Calculated properties

* NbMnC [P$\bar{6}$2m], lattice fixed to that of HfMnC: DFT-HSE06 theoretical band gap 0.0 eV
* In$_{6}$GaSb$_{7}$ [R3]: DFT-HSE06 volume 34 Å³/atom
* MgSiAsP [Cc], P1-type order, 67% pairs of dissimilar atoms: DFT-HSE06 theoretical band gap 1.9 eV
* YGa3 [I4/mmm]: DFT-r2SCAN volume 20 Å³/atom
* Fe2Ni3Ge [P-3m1]: PBEsol+DMFT (remark: doubtful: the cells may differ in a second way, such as a distortion that only some of them made, so their differences needn't come from the stated change) largest lasting moment of a d shell in the paramagnet 2.410 μB, largest instantaneous moment of a d shell 2.688 μB
* Ba2IrO4 [I4/mmm], +0.8% biaxial strain in the (100) plane: DFT-r2SCAN theoretical band gap 0.0 eV [measured: Ba2IrO4 (I4/mmm): band gap = 0.11 eV (film, 295 K, optical absorption edge)]
* WAlO$_{4}$ [C2/m], +3% biaxial strain in (100), no Poisson relaxation: DFT-PBEsol (remark: doubtful) electron effective mass 2.12 m_e
* Ga$_{2}$AlB$_{2}$P$_{5}$ [R3m], +2% axial strain in the [0001] direction: DFT-PBEsol hole mass (harmonic mean over directions) 0.311 m_e, energy relative to the unstrained cell 4.652 meV/atom, uniaxial stress, positive in tension 4.519 GPa
* Y$_{6}$WS$_{12}$ [R$\bar{3}$], (0001)-plane biaxial strain: -2.4%: DFT-HSE06 theoretical band gap 1.2 eV
* TaSn$_{2}$PtS$_{8}$ [P2/m], (001)-plane biaxial strain: +0.5%: r2SCAN+rVV10 volume 22 Å³/atom
* D022 VPt3 [I4/mmm], spins alternating (001) planes: TM magnetic moment 0.0 μB/atom [measured: VPt3 (I4/mmm): saturation moment per atom = 0.025 μB (4.2 K, high-field magnetization to 150 kOe)]
* CrRu3 [Pm-3m]: BEEF-vdW density of states within about 0.2 eV of the Fermi level 1.165 states/eV per atom, mean Fermi velocity 4.111 10⁵ m/s, shear modulus (Hill average) 157.3 GPa, Young's modulus (Hill average) 397.7 GPa, elastic constant C11 412.1 GPa, elastic constant C12 215.3 GPa
* VSn$_{3}$S$_{7}$Te [P3m1]: r2SCAN+rVV10 density of states within about 0.4 eV of the Fermi level 0.351 states/eV per atom, spin polarisation near the Fermi level 60.82 %, largest spin moment on one atom 1.479 μB
* Al4GaN4As [I-4m2], -1.5% uniaxial strain along [001]: DFT-PBEsol refractive index at 193 nm 2.245, extinction coefficient at 193 nm 2.111
* Zn$_{5}$HgO$_{6}$ [C2/m]: DFT-r2SCAN volume 11 Å³/atom
* Co4RhNiAl6 [Imm2], -1% uniaxial strain along [001]: DFT-PBEsol longest distance from Rh to its first shell of neighbours 2.877 Å, mean transverse strain 0.312 %